NaLiGa2Se4 [C2221], +1% uniaxial strain along [010] | PBEsol | lattice parameter a 9.204 Å | unit cell dimension b 9.746 Å | c lattice constant 9.132 Å | mass per unit volume 3.935 g/cm3 | average nearest-neighbor distance 2.463 Å | distance from lithium to the closest atom in its first coordination shell 2.555 Å
AuNaC₂N₂ [R3̄], under an applied pressure of 7.5 GPa | r2SCAN | lattice parameter a 5.897 Å | c lattice constant 25.32 Å | mass per unit volume 5.331 g/cm3 | average nearest-neighbor distance 1.495 Å | distance from sodium to the closest atom in its first coordination shell 2.324 Å | maximum distance from Na to its first-shell neighbors 2.386 Å
Dy₂O₂Te (dysprosium oxide telluride) [I4/mmm], ε_biax = +0.75% in the (001) plane | PBE | lattice parameter a 3.981 Å | c lattice constant 12.62 Å | mass per unit volume 8.043 g/cm3 | average nearest-neighbor distance 2.510 Å | distance from oxygen to the closest atom in its first coordination shell 2.262 Å | maximum distance from O to its first-shell neighbors 2.262 Å [experiment: unstrained Dy2O2Te (I4/mmm): a = 3.923, c = 12.403 Å (diffraction)]
Sn2Ge2Se3Te [Pm], +0.75% biaxial strain in the (001) plane | rev-vdW-DF2 | lattice parameter a 4.667 Å | unit cell dimension b 4.117 Å | c lattice constant 11.36 Å | mass per unit volume 5.682 g/cm3 | average nearest-neighbor distance 2.689 Å | distance from germanium to the closest atom in its first coordination shell 2.587 Å